Calculated properties

Mo2ZnCu2O8 (P21/c) was studied in hybrid DFT (HSE06), where its calculated least direct gap equals 2.73 eV. InPdTh (10-10) (P-62m) was studied in DFT (r2SCAN), where its surface energy equals 1.36 J/m². Within r²SCAN+rVV10, La4Si3 (I-43d) is found to have a calculated band gap of 0.00 eV. Within DFT (r2SCAN), TaHfB2C (R3m) is found to have a volume of 10.4 Å³ per atom. The (10-1) surface of Mn13Ge2I24 (P-1) was studied in r²SCAN+U+rVV10, where its surface energy equals 0.21 J/m². Within r²SCAN+rVV10, SnPbBaTeSe2 (P3m1) is found to have a net magnetic moment of 0.00 μB per atom. GaCuBaNa2Si3 (Pmn21) was studied in DFT (r2SCAN), where its bulk modulus equals 36 GPa. Within r²SCAN+U+rVV10, β-vanadia is found to have a calculated least direct gap of 2.17 eV. When V2O5 (Pmmn) is measured, the smallest direct gap is 2.3 eV (powder, diffuse reflectance). Pd6ThSr (P4/mmm) was studied in DFT (r2SCAN), where its density equals 10.75 g/cm³, its energy above competing phases equals 58 meV/atom, its cohesive energy equals 4.74 eV/atom and its states at Fermi level equals 0.22 per eV per atom. Hf2CN4 (P-3m1) was studied in hybrid DFT (HSE06), where its calculated band gap equals 3.53 eV. Within DFT (r2SCAN), orthorhombic SrSnO3 (Pnma) is found to have a formation energy of -2.48 eV per atom. Within DFT (r2SCAN), Pd5Se4 (P2) is found to have a formation energy of -0.26 eV per atom. Within DFT (r2SCAN), Ru2SrGe2 (I4/mmm) is found to have a density of 7.49 g/cm³, an energy above competing phases of -101 meV/atom, a cohesive energy of 4.98 eV/atom and a states at Fermi level of 0.36 per eV per atom. V6Mg4Ca5O24 (I4122) was studied in r²SCAN+U+rVV10, where its net magnetic moment equals 0.00 μB per atom. Within DFT (r2SCAN), CeSi (I41/amd) is found to have a volume of 24.4 Å³ per atom. As measured, CeSi (Pnma) has a volume of 24.42 Å³/atom (diffraction). Within DFT (r2SCAN), Rh3Y4 (411) (I-43d) is found to have a surface energy of 1.28 J/m². Within DFT (r2SCAN), SnGa5TlTa22C16 (P3m1) is found to have a mean surface energy of the equilibrium shape of 0.84 J/m², a share of the equilibrium shape on its main form of face of 74 %, a flatness of the equilibrium shape of 5.15, an elongation of the equilibrium shape of 1, a sphericity of the equilibrium shape of 0.59 and a formation energy of a 5 nm particle of -0.468 eV per atom. Within DFT (r2SCAN), Al4La3SrO12 (P4/mmm) is found to have a shear modulus of 114 GPa and a Young's modulus of 287 GPa. Within DFT (r2SCAN), Sn3Hf5 (11-22) (P63/mcm) is found to have a surface energy of 1.58 J/m². Within PBEsol against the same mixture relaxed again, Mo3Ge2Si4 (Fmmm) (compare: mixture) is found to have an energy in PBEsol above the mixture of its competing phases of 14 meV per atom. Ru4Ba7O15Cl2 (R-3m) was studied in DFT (r2SCAN) (remark: the magnetic order is undecided), where its largest atomic moment equals 1.40 μB, its magnetisation equals 0.05 T, its size of the spin polarisation at Fermi level equals 100 % and its lead of parallel spins over the best other order equals -16 meV per magnetic atom. Within r²SCAN+rVV10, the (001) facet of strontium metaborate (SrB2O4) (Pbcn) is found to have a semilocal ionisation energy of 6.36 eV and a semilocal electron affinity of 0.72 eV. ThCrLi2N4 (I-42m) (NSP calculation) was studied in DFT (r2SCAN), where its formation energy equals -1.02 eV per atom. Within DFT (r2SCAN), delafossite CuYO2 (01-12) (R-3m) is found to have a surface energy of 0.81 J/m².